First-principles data

[PET-OMat-S (machine-learned potential)] monoclinic AgCNS: V/N = 20.4 Å³ per atom [observed: volume 17.71 Å³/atom (diffraction)]